Zr2Ir3Cd2 [R-3m] by mBEEF => density of states within about 0.2 eV of the Fermi level 0.489 states/eV per atom
Sn2GaO [R3m] by r²SCAN+D3(BJ)-ATM => volume 20.4 Å³/atom
Nb4S5Se3 [Cm] by r²SCAN+D3(BJ)-ATM => formation energy -1.17 eV/atom
SnSH2 [Cm], at the lattice parameters of GeSH2 by r²SCAN+rVV10 (remark: doubtful: it relaxed to a cell whose proportions differ from the given one's by over 8%) => lowest optical phonon at the zone centre (negative if imaginary) 98.87 cm⁻¹
Ta2MoWN4 [Amm2] by PBEsol+DMFT => largest lasting moment of a d shell in the paramagnet 0.125 μB, largest instantaneous moment of a d shell 1.692 μB, mass enhancement of the quasiparticles 1.054
Fe5Ga [Cmmm], -1.6% biaxial strain in the (001) plane by PBEsol+SOC => density of states within about 0.2 eV of the Fermi level 0.799 states/eV per atom, largest spin moment on one atom 2.404 μB, largest orbital moment on one atom, in size 0.063 μB
HfNb3V2N6 [P3m1] by BEEF-vdW => formation energy -1.07 eV/atom
Cu5Ge [C2/m] by DFT-PBEsol => density of states within about 0.2 eV of the Fermi level 0.308 states/eV per atom, shear modulus (Hill average) 47.44 GPa, Young's modulus (Hill average) 129.2 GPa, Poisson's ratio (Hill average) 0.362, longitudinal speed of sound in a polycrystal 4.910 km/s, transverse speed of sound in a polycrystal 2.285 km/s
Ba2InO3F [P4/nmm], +2% biaxial strain in the (001) plane, other dimensions held by evGW@r²SCAN => calculated band gap 4.00 eV [lab value: unstrained Ba2InO3F (P4/nmm): band gap 4.28 eV (powder, diffuse reflectance)]
NaCuC2 [P4/mmm], uniaxial strain ε = +0.5% along [100] by DFT-r2SCAN => volume 17.1 Å³/atom
SrTiO3 [R-3], +1.5% (10-10) biaxial strain by DFT-r2SCAN => lowest optical phonon at the zone centre (negative if imaginary) 128.7 cm⁻¹, mean electronic relative permittivity 4.267, long-wavelength refractive index (mean over directions) 2.066 [lab value: unstrained SrTiO3 (Pm-3m): electronic permittivity 6.2 (from n squared), refractive index 2.3853 (at 640 nm)]
Ba2BN2Br [R-3m] by PET-OMAD-S (machine-learned potential) => volume 24.8 Å³/atom
NaLuPo2 [R-3m] by DFT-PBEsol => elastic constant C13 17.79 GPa, elastic constant C33 41.10 GPa, elastic constant C44 17.39 GPa, Poisson's ratio (Hill average) 0.248, longitudinal speed of sound in a polycrystal 2.588 km/s, transverse speed of sound in a polycrystal 1.498 km/s
Ti2Hf3WC3 [P3m1] by PET-OMAD-S (machine-learned potential) => bulk modulus 151 GPa
ScYO3 [P21/m] by B3LYP => calculated band gap 5.26 eV [lab value: ScYO3 (phase not stated): band gap 5.8 eV (film, co-sputtered on Ge)]
InSnSb [P3m1], -0.75% uniaxial strain along [0001] by DFT-r2SCAN => lattice constant a 4.346 Å, lattice constant c 5.402 Å, density 6.675 g/cm³, mean distance to the nearest neighbour 3.022 Å, shortest distance from Sn to its first shell of neighbours 2.981 Å, longest distance from Sn to its first shell of neighbours 3.187 Å
GaBNP [P3m1] by DFT-r2SCAN => calculated band gap 0.75 eV
MgBeGe2P4 [I-4] by SCAN0 => calculated smallest direct gap 2.794 eV
Na3InP2 [Ibam], -3% biaxial strain parallel to (001), zero out-of-plane strain by DFT-PBEsol (remark: doubtful) => mean electronic relative permittivity 7.960, long-wavelength refractive index (mean over directions) 2.821
Fe2AlSi [P4/mmm] by DFT (LDA) => volume 10.5 Å³/atom
CdZnGeO4 [Pmc21] by DFT-r2SCAN (remark: without LO-TO splitting) => highest zone-center phonon 733 cm-1
TiVSi [P4/nmm], uniaxial strain ε = +1% along [100] by MACE-MPA-0 (machine-learned potential) (remark: without LO-TO splitting) => highest zone-center phonon 374 cm-1
Hf2V3Pt [R-3m] by mBEEF => formation energy -0.51 eV/atom
Hf3S5Te [R3] by rev-vdW-DF2 => formation energy -1.64 eV/atom